Computed values

Formula	Symmetry	Case	Method	Remark	B_0 [GPa]	lab value
Ti-V-Zn compound TiVZn6	P4/mmm, No. 123	-	DFT-PBE	-	108	-
manganese ditelluride (MnTe2)	Pa-3, No. 205	on the lattice of RuTe2	PET-OMat-S (machine-learned potential)	-	45	unstrained MnTe2 (pyrite, Pa-3): bulk modulus = 32.4 GPa
B2 NiSi	Pm-3m	-	PET-OMat-S (machine-learned potential)	-	172	NiSi (Pnma): bulk modulus = 165 GPa (powder, 300 K, synchrotron X-ray diffraction in a diamond anvil cell)
magnesium manganese telluride MgMnTe2	P3m1, No. 156	-	PET-OMat-S+D3(BJ) (machine-learned potential)	not the ground state	39	-
HfZrAl3C4	P-6m2	-	PET-OMat-S (machine-learned potential)	-	189	-
HfGe5N8	I-4, No. 82	-	PET-MAD-S 1.6 (machine-learned potential)	-	187	-
ZrTiC2	Pmmn	-	PET-OMat-S (machine-learned potential)	-	224	-
Al2AsSb	R3m	-	PBE+D3(BJ)	-	61	-